Calculated properties

We ran r2SCAN on monoclinic Ba3F2N2Sr (Cm) and found that its modulus of rigidity (G) is 23.6 GPa, its E is 61.5 GPa, its Poisson ratio is 0.30, its theoretical density is 5.37 g/cm^3, its bulk modulus of elasticity is 51.7 GPa and its universal elastic anisotropy (A_U) is 0.45.
We ran r²SCAN+U on trigonal Br6KMgPu (P-31c) and found that its modulus of the Pu atomic spin moment with SO coupling is 4.65 μ_B and its total spin magnetization with SOC is 4.86 μB per formula unit.
When α′-NaO5V2 is calculated with r²SCAN+U, the average Bader charge of Na is 0.90 e, the average Bader charge of V is 2.22 e and the average Bader charge of O is -1.07 e.
When tetragonal Li2MnO4Ti (I-4m2) is calculated with r²SCAN+U shifted to the HSE06 gap, the theoretical offset of the absorption onset above the band gap is 0.95 eV, the direct absorption onset at α = 10 μm⁻¹ is 2.39 eV, the direct optical absorption coefficient α at λ = 589 nm is 0.020 per μm and the ideal solar conversion efficiency of a 0.5 micron thick PV cell without phonon-assisted absorption is 8.7 %.
When monoclinic Cl6RbTl5 (C2/m) is calculated with HSE06, the theoretical band gap is 3.57 eV.
We ran r²SCAN+rVV10 on monoclinic C8H16N4S2 (C2/c) and found that its electron DOS mass m_de is 9.6 m₀, its conduction-band effective DOS at room temperature is 7.4e+20 cm⁻³, its energy separation to the next conduction band is 0.00 eV, its effective mass of a hole (m*_h) is 4.0 m₀, its m*_DOS,h is 9.2 m₀ and its effective DOS N_v (T = 300 K) is 7e+20 cm⁻³.
When tetragonal AuH2Rb (I4/mcm) is calculated with r2SCAN, the electric field gradient V_zz at Rb is 1.86 ×10²¹ V/m², the electric field gradient asymmetry η at the rubidium nucleus is 0.00, the Rb quadrupolar coupling magnitude is 6.01 MHz, the highest zero-field quadrupole resonance frequency of the Rb nuclei is 3.01 MHz, the electric field gradient V_zz at H is 1.07 ×10²¹ V/m² and the electric field gradient asymmetry η at the hydrogen nucleus is 0.03.
When tetragonal Ir6ScW (P4/mmm) is calculated with r2SCAN, the ε″ (interband, 0.5 eV) is 44, the ε″ (interband, 0.75 eV) is 30, the ε″ (interband, 1 eV) is 35, the ε″ (interband, 1.25 eV) is 37, the ε″ (interband, 1.5 eV) is 28 and the ε″ (interband, 2 eV) is 38.
When CsGaSe3 (P21/c) is calculated with r²SCAN+rVV10, the V/N is 31.7 Å³/atom. Experiment gives it a volume of 32.34 Å³/atom (diffraction).
We ran r2SCAN on tetragonal PtTi2Zn2 (I4/mmm) and found that its fractional change in magnetic moment per fractional change in volume is 0.88 and its bulk modulus of elasticity is 136 GPa.
We ran r2SCAN on hexagonal Ga3Pt2Ti3 (P-62m) and found that its partial DOS of Ti 3d states at E_F per eV and Ti atom is 0.64, its partial DOS of Pt 5d states at E_F per eV and Pt atom is 0.23, its partial DOS of Ga 4s states at E_F per eV and Ga atom is 0.037 and its partial DOS of Ga 4p states at E_F per eV and Ga atom is 0.16.
We ran r2SCAN on Hf6CoAl2 (P-62m) and found that its n(Hf 5d) per atom summed over filled states is 3.0, its band center ε_5d − E_F of occupied Hf states is -1.65 eV, its n(Co 3d) per atom summed over filled states is 7.9, its band center ε_3d − E_F of occupied Co states is -2.05 eV, its n(Al 3p) per atom summed over filled states is 2.4 and its band center ε_3p − E_F of occupied Al states is -2.27 eV.
When rhombohedral LiMnO6Pb2 (R3) is calculated with r2SCAN, the nearest-neighbour Mn–O distance is 1.86 Å, the nearest-neighbour Li–O distance is 2.02 Å and the nearest-neighbour Pb–O distance is 2.16 Å.
When monoclinic Cu3Ni2Pt2 (C2/m) is calculated with r2SCAN, the mean Bader basin volume V_Bader of Ni is 10.5 Å3, the mean Bader basin volume V_Bader of Pt is 17.1 Å3 and the mean Bader basin volume V_Bader of Cu is 10.6 Å3.
When orthorhombic B2LaOs2 (Fddd) is calculated with r2SCAN, the V/N is 15.4 Å³/atom.
We ran r²SCAN+rVV10 on C9H16B10N2 (P-1) and found that its electron effective mass along a direction 13° from [001] is 1.7 m₀, its electron m* at 25° relative to [11−1] is 4.6 m₀ and its electron m* at 7° relative to [1−10] is 9.4 m₀.